We ran HSE06+D3(BJ) on hexagonal Sb2Te [P-3m1] (+3% uniaxial strain along [11-20]) and found that its volume per atom is 30 A^3/atom.

We ran DFT (r2SCAN) on Ag2CdZn3Ga2S8 [P1] (-1.5% uniaxial strain along [010]) and found that its volume per atom is 21 A^3/atom.

We ran MACE-MPA-0 (machine-learned potential) on Y2HfTiZn12 [P-6m2] and found that its volume per atom is 17 A^3/atom.

We ran DFT (r2SCAN) on Sc$_{4}$ZrHg [P4/mmm] and found that its volume per atom is 24 A^3/atom.

We ran rev-vdW-DF2 on HfSbTe4 [C2/m] and found that its volume per atom is 31 A^3/atom.

We ran DFT (PBEsol) on In$_{2}$CS [I-42d] and found that its volume per atom is 20 A^3/atom.

We ran DFT (r2SCAN) on Sr4AgCu3 [Pmm2] and found that its volume per atom is 29 A^3/atom.

We ran DFT (r2SCAN) on Ca2Al2O5 [Ima2] (at 2 GPa) and found that its volume per atom is 11 A^3/atom.

When VSi [P2$_{1}$3] is calculated with MACE-MPA-0 (machine-learned potential), the volume per atom is 13 A^3/atom.

When LaPd5 (P6/mmm) is measured, the volume is 17.97 Å³/atom (diffraction). We ran hybrid DFT (HSE06) on LaPd$_{5}$ [F-43m] and found that its volume per atom is 18 A^3/atom.

When L12 Fe$_{3}$Al [Pm-3m] is calculated with DFT (LDA), the volume per atom is 11 A^3/atom.

When Ag5Cu3 [P2/m] is calculated with hybrid DFT (HSE06), the volume per atom is 16 A^3/atom.